First-principles data

Formula & Space group & Case & Functional & Remark & Result & experimental value \\
\hline
cesium copper manganese fluoride (CsCuMnF5) & Imma & - & PBE+U & - & largest local magnetic moment (spin contribution) 4.590 μ_B & - \\
magnesium niobium vanadium oxide (Mg2Nb2VO8) & C2/c & - & r2SCAN & - & largest local magnetic moment (spin contribution) 2.510 μ_B & - \\
europium nickel germanide (EuNi2Ge2) & I4/mmm & ε_[110] = -1%, uniaxial & PBE & - & largest local magnetic moment (spin contribution) 6.450 μ_B; strain energy 0.529 meV/atom; uniaxial stress σ (positive in tension) -0.922 GPa & - \\
nickel bromide (NiBr3) & R-3 & - & HSEsol & - & largest local magnetic moment (spin contribution) 1.245 μ_B & - \\
MgCoO2 & Pmn21 & - & PBE+U & not the ground state & largest local magnetic moment (spin contribution) 2.720 μ_B & - \\
lithium lead nickel fluoride (LiPbNiF6) & P-31c & - & r2SCAN & - & largest local magnetic moment (spin contribution) 1.660 μ_B & - \\
NaKNiF4 & I4mm & -2.4% biaxial strain in the (001) plane & LDA+U & - & largest local magnetic moment (spin contribution) 1.746 μ_B & - \\
CrCl2 & Pnn2 & - & PBE & - & largest local magnetic moment (spin contribution) 3.578 μ_B & CrCl2 (distorted rutile, Pnnm): ordered moment 3.86 μB (for Cr) \\
V6Cu6B & Fd-3m & - & PBE & - & largest local magnetic moment (spin contribution) 0.000 μ_B & - \\
MgCo4O5 & P3m1 & - & r2SCAN & - & largest local magnetic moment (spin contribution) 2.630 μ_B & - \\
chromium(II) oxide & P42/mmc & biaxially strained by +1.6% in the (001) plane & PBEsol & - & largest local magnetic moment (spin contribution) 3.058 μ_B; strain energy 1.466 meV/atom; average in-plane stress (tensile positive) 1.577 GPa & - \\
cobalt manganese nickel oxide (CoMnNiO4) & Imma & - & PBE+U & - & largest local magnetic moment (spin contribution) 3.210 μ_B & - \\
vanadium tin sulfide (VSnS4) & P3m1 & -2.25% (0001) biaxial strain, out-of-plane dimension fixed & LDA & - & largest local magnetic moment (spin contribution) 1.052 μ_B & - \\
Fe4V2O9 & P21/c & - & PBE+U & - & largest local magnetic moment (spin contribution) 4.240 μ_B & - \\
Cl1 Mg1 P1 V1 & P4/mmm & biaxially strained by -0.75% in the (001) plane & PBE & doubtful: differences from other cells or methods may come from unequal k-meshes, smearings or other settings & largest local magnetic moment (spin contribution) 2.385 μ_B & - \\
chromium nitride & I4/mmm & - & r2SCAN & - & largest local magnetic moment (spin contribution) 2.322 μ_B & CrN (orthorhombic antiferromagnetic, Pnma): ordered moment 2.36 μB (for Cr, neutron diffraction) \\